{"formula": "AlIn₃Sc₂N₆", "sg": "P3m1", "case": "(0001) plane strained biaxially by +3.6%", "xc": "HSE", "calculated direct band gap [eV]": 2.327, "E(ε) − E(0) [meV per atom]": 40.87, "mean in-plane stress (negative in compression) [GPa]": 15.31}
{"formula": "Sc2Y2GaN5", "sg": "R-3m", "case": "on the lattice of Sc2In2GaN5", "xc": "evGW0@r2SCAN", "calculated direct band gap [eV]": 1.679}
{"formula": "IrZrLiSi", "sg": "F-43m", "case": "constrained to the LiTiIrSi lattice", "xc": "GGA-PBEsol", "calculated direct band gap [eV]": 2.106}
{"formula": "Ca₃SiO₅", "sg": "I4/mcm", "xc": "DD-PBE0", "calculated direct band gap [eV]": 6.899}
{"formula": "SnO₂", "sg": "Fd-3m", "case": "applied [110]–[001] shear of +1.5%", "measured": "SnO2 (P42/mnm): band gap = 3.5 eV (n-type electrode)", "xc": "GGA-PBEsol", "calculated direct band gap [eV]": 1.902}
{"formula": "CH8N4O4S", "sg": "P-1", "case": "at 2 GPa", "xc": "HSE06+D3(BJ)", "calculated direct band gap [eV]": 7.027}
{"formula": "I₂Br", "sg": "C2", "case": "under uniaxial strain of -0.5% in the [100] direction", "xc": "HSE06+D3", "remark": "doubtful: it relaxed to a cell whose proportions differ from the given one's by over 8%", "calculated direct band gap [eV]": 2.552, "direction-averaged hole mass mh (harmonic mean) [mₑ]": 1.510, "E(ε) − E(0) [meV per atom]": 0.068, "σ_uniaxial (tensile > 0) [GPa]": -0.025}
{"formula": "AuNaO₂", "sg": "Cmcm", "case": "+3% [010] uniaxial strain, lateral dimensions fixed", "xc": "AM05", "calculated direct band gap [eV]": 1.361}
{"formula": "ordered Au₂Cd₀.₅Hg₀.₅Br₄", "sg": "Amm2", "xc": "HSE", "calculated direct band gap [eV]": 2.406, "optical transition energy (median) [eV]": 7.009}
{"formula": "MgBe2S3", "sg": "Cc", "xc": "LC-ωPBE", "calculated direct band gap [eV]": 9.202, "optical transition energy (median) [eV]": 13.26}
{"formula": "Ba2LaSbO6", "sg": "Fm-3m", "xc": "GGA-PBEsol", "calculated direct band gap [eV]": 4.143}
{"formula": "Sb₄N₆O", "sg": "Pnnm", "xc": "GGA-PBEsol", "calculated direct band gap [eV]": 1.033}
{"formula": "ordered GeSe₀.₅Te₀.₅", "case": "ultrathin sheet", "xc": "HSE", "calculated direct band gap [eV]": 1.008}
{"formula": "GeCl₂Br₂", "sg": "C2/c", "case": "at 1.5 gigapascals", "xc": "HSE06+D3", "calculated direct band gap [eV]": 4.705}
{"formula": "Sn₂SiSSe₅", "sg": "P3m1", "case": "constrained to the Sn₂GeSSe₅ lattice", "xc": "CAM-B3LYP", "calculated direct band gap [eV]": 3.814}
{"formula": "Ca2BiGaS5", "sg": "Cmc21", "case": "at 6 GPa", "xc": "HSE", "calculated direct band gap [eV]": 2.770}
{"formula": "CuSr₂O₂I", "sg": "R-3m", "xc": "DFT-LDA", "calculated direct band gap [eV]": 2.423}
{"formula": "ZrLa₂MgO₆", "sg": "R-3", "xc": "r2SCAN+rVV10", "calculated direct band gap [eV]": 4.859}
{"formula": "In2Ga3P4Sb", "sg": "Cm", "xc": "GGA-PBEsol", "calculated direct band gap [eV]": 0.604}
{"formula": "C₂H₆Cl₅TaS", "sg": "Cmc2₁", "xc": "HSE06+D3(BJ)", "calculated direct band gap [eV]": 3.575, "direction-averaged hole mass mh (harmonic mean) [mₑ]": 5.623}
{"formula": "NiAs-type MgTe", "sg": "P6₃/mmc", "case": "under uniaxial strain of +2% in the [11-20] direction", "measured": "unstrained MgTe (F-43m): band gap = 3.5 eV (quoted in the Experimental column of Table 1)", "xc": "HSE", "calculated direct band gap [eV]": 2.598, "direction-averaged hole mass mh (harmonic mean) [mₑ]": 0.304, "E(ε) − E(0) [meV per atom]": 2.019, "σ_uniaxial (tensile > 0) [GPa]": 1.182}
{"formula": "Ba3Te2O9", "sg": "R-3m", "xc": "SOGGA11-X", "calculated direct band gap [eV]": 3.511}
{"formula": "AlCuMg₂S₄", "sg": "I-42m", "xc": "PBE0", "calculated direct band gap [eV]": 4.186}
{"formula": "Al₂SbBi", "sg": "P-4m2", "xc": "LC-ωPBE", "calculated direct band gap [eV]": 5.433}
{"formula": "alpha-PbO", "sg": "P4/nmm", "case": "applied [100]–[001] shear of +2.25%", "measured": "unstrained PbO (P4/nmm): smallest direct gap = 2.84 eV (300 K, optical absorption)", "xc": "HISS", "calculated direct band gap [eV]": 3.714, "direction-averaged hole mass mh (harmonic mean) [mₑ]": 2.488}
{"formula": "In4Al2NAs5", "sg": "P3m1", "case": "-1% biaxial strain in the (0001) plane", "xc": "PBE0", "remark": "doubtful: the run may have ended in a false, metastable or unconverged electronic or spin state", "calculated direct band gap [eV]": 0.582}
{"formula": "MgSnSi2O6", "sg": "R-3", "xc": "r2SCANh", "calculated direct band gap [eV]": 3.703}
{"formula": "ordered K₁.₅Rb₁.₅H₂Br", "sg": "C2", "xc": "HSE", "calculated direct band gap [eV]": 4.656}
{"formula": "SnTa₂O₆", "sg": "C2/m", "case": "(001) plane strained biaxially by -1.6%", "xc": "HSE", "calculated direct band gap [eV]": 3.692}
{"formula": "Y2Se3", "sg": "P-3m1", "xc": "QSGW", "calculated direct band gap [eV]": 2.614, "optical transition energy (median) [eV]": 5.534}
{"formula": "AuRhSe2", "sg": "P63/mmc", "xc": "GGA-PBEsol", "remark": "doubtful: the gap is so narrow that the bands may be crossed or inverted", "calculated direct band gap [eV]": 0.610}
{"formula": "Al₃BNP₃", "sg": "Cm", "case": "(010) plane strained biaxially by +1%", "xc": "r²SCAN", "calculated direct band gap [eV]": 0.424}